Computed values

Within r2SCAN+U, Cs3CoO4 (C2/m) (remark: the magnetic order is undecided) is found to have a net moment of 0.06 μB/atom.

Y3Fe2S8 (R-3m) was studied in r2SCAN, where its density equals 3.38 g/cm³, its energy above competing phases equals 215 meV/atom, its cohesive energy equals 4.88 eV/atom and its states at Fermi level equals 0.43 per eV per atom.

Al2Pd5U (I4/mmm, No. 139) was studied in r2SCAN, where its volume equals 16.1 Å³/atom.

Within PBE, YRbTe2 (P63/mmc, No. 194) is found to have a volume of 37.9 Å³/atom.

Within r2SCAN+rVV10, Cr3SeBr7 (P3m1, No. 156) is found to have a net moment of 0.82 μB/atom.

PbCdSr (Pnma, No. 62) was studied in r2SCAN, where its volume equals 30.5 Å³/atom.

Within r2SCAN, InPtEu (Pnma, No. 62) is found to have a largest atomic moment of 6.75 μB, a magnetisation of 1.16 T, a size of the spin polarisation at Fermi level of 41 % and a lead of parallel spins over the best other order of 6 meV per magnetic atom.

Bi2PbS4 (R-3m, No. 166) was studied in r2SCAN, where its density equals 6.60 g/cm³, its energy above competing phases equals 21 meV/atom and its cohesive energy equals 3.22 eV/atom. Experiment gives Bi2PbS4 (galenabismuthite, Pnma) a density of 7.04 g/cm³ (298 K).

Mg2ScO5B (Pm, No. 6) was studied in r2SCAN, where its energy of formation equals -3.13 eV/atom.

Within r2SCAN, ZrMgAs2 (R-3m, No. 166) is found to have a net moment of 0.00 μB/atom.

BiMn7O12 (Im-3) was studied in PBEsol+DMFT at 600 K, where its magnetic ions' share of the states at the poorer edge of the gap by DMFT, taken as 0 if there is no gap or a wide band sets it equals 0.0 % and its mean lasting moment of the Mn atoms by DMFT equals 3.9 μB.

NiTi3S6 (P-31c) was studied in r2SCAN, where its volume equals 17.1 Å³/atom. When NiTi3S6 (P-31c) is measured, the volume is 16.95 Å³/atom (diffraction).

2H-MoS2 (P63/mmc) was studied in r2SCAN+rVV10, where its density equals 4.90 g/cm³, its energy above competing phases equals -259 meV/atom and its cohesive energy equals 5.04 eV/atom. Experiment gives it a density of 4.92 g/cm³ (molybdenite) and a cohesive energy of 5.13 eV per atom (heats of formation).

LaNiAl2 (Cmcm) was studied in r2SCAN, where its calculated band gap equals 0.00 eV.

Within r2SCAN, MnRhIr (P4/mmm) is found to have a density of 14.17 g/cm³, a cohesive energy of 5.56 eV/atom and a states at Fermi level of 0.906 per eV per atom.

Within PBE+U, Cr2CsF6 (C2/m, No. 12) is found to have a density of 3.81 g/cm³.